Simulation summary

Compound	Symmetry	observed	Theory	Mean atomic volume [A^3/atom]
C40 tantalum disilicide	P6422	volume 14.47 Å³/atom (diffraction)	DFT-r2SCAN	14.4
diiron arsenide	P4/nmm	volume 13.10 Å³/atom (diffraction)	optB86b-vdW	12.5
rubidium	Im-3m	volume 88.56 Å³/atom (90 K, diffraction)	r2SCAN+D4	93.6
BiCu3S3	P212121	volume 19.26 Å³/atom (diffraction)	BLYP	22.6
orthorhombic terbium manganite	-	volume 11.49 Å³/atom (diffraction)	BLYP	12.1
cadmium germanium phosphide chalcopyrite	-	volume 22.15 Å³/atom (diffraction)	DFT-HSE06	22.5
STGS	P321	volume 13.15 Å³/atom (diffraction)	RPBE	14.1
europium phosphate	P21/c	volume 11.57 Å³/atom (diffraction)	r2SCAN+D4	11.8
CsErZnSe3	Cmcm	volume 29.45 Å³/atom (153 K, diffraction)	r2SCAN+D4	29.5
ilmenite magnesium titanate	-	volume 10.26 Å³/atom (diffraction)	rVV10	10.6
LaAgSb2	P4/nmm	-	rev-vdW-DF2	26.3
alpha-beryllium hydride	Ibam	volume 8.09 Å³/atom (diffraction)	DFT-r2SCAN	7.8
LuCo3B2	P6/mmm	volume 10.77 Å³/atom (diffraction)	BLYP	11.0
Ru2VGe	Fm-3m	-	DFT-PBEsol	13.2
hexagonal lanthanum bromide	-	volume 30.98 Å³/atom (diffraction)	r2SCAN+rVV10	31.0
Pb7Bi4Se13	C2/m	volume 28.43 Å³/atom (100 K, diffraction)	SCAN	29.5
Be3Al2Si6O18	P6/mcc	volume 11.63 Å³/atom (diffraction)	r2SCAN+rVV10	11.6
L12 FePt3	-	volume 14.42 Å³/atom (diffraction)	OFR2	14.4
Co2FeSi	Fm-3m	-	BLYP	11.6
BaGa2Si2O8	C2/c	volume 14.66 Å³/atom (diffraction)	DFT (LDA)	14.2
chalcopyrite manganese germanium diarsenide	-	-	DFT-HSE06	24.0
chalcopyrite copper iron sulfide	-	volume 18.22 Å³/atom (diffraction)	DFT-PBEsol	16.9
C14 ScMn2	P63/mmc	-	revPBE	14.9
trirutile magnesium tantalate	-	volume 11.38 Å³/atom (diffraction)	DFT-r2SCAN	11.4
zircon-type europium orthovanadate	-	-	rev-vdW-DF2	14.1
CsCuS6	P-1	volume 25.24 Å³/atom (diffraction)	DFT (LDA)	22.8
CsTbCdSe3	Cmcm	volume 31.23 Å³/atom (153 K, diffraction)	rev-vdW-DF2	31.2
LiBaB9O15	R-3c	volume 11.37 Å³/atom (293 K, diffraction)	r2SCAN+rVV10	11.3
niobium pentabromide	P-1	volume 30.28 Å³/atom (215 K, diffraction)	DFT-PBE	40.8
α-cerium dicarbide	-	volume 16.21 Å³/atom (diffraction)	vdW-DF2	17.0
hexagonal sodium antimonide	P63/mmc	volume 29.48 Å³/atom (diffraction)	r2SCAN+D3	28.2
2H-aluminum nitride	-	volume 10.43 Å³/atom (diffraction)	AM05	10.5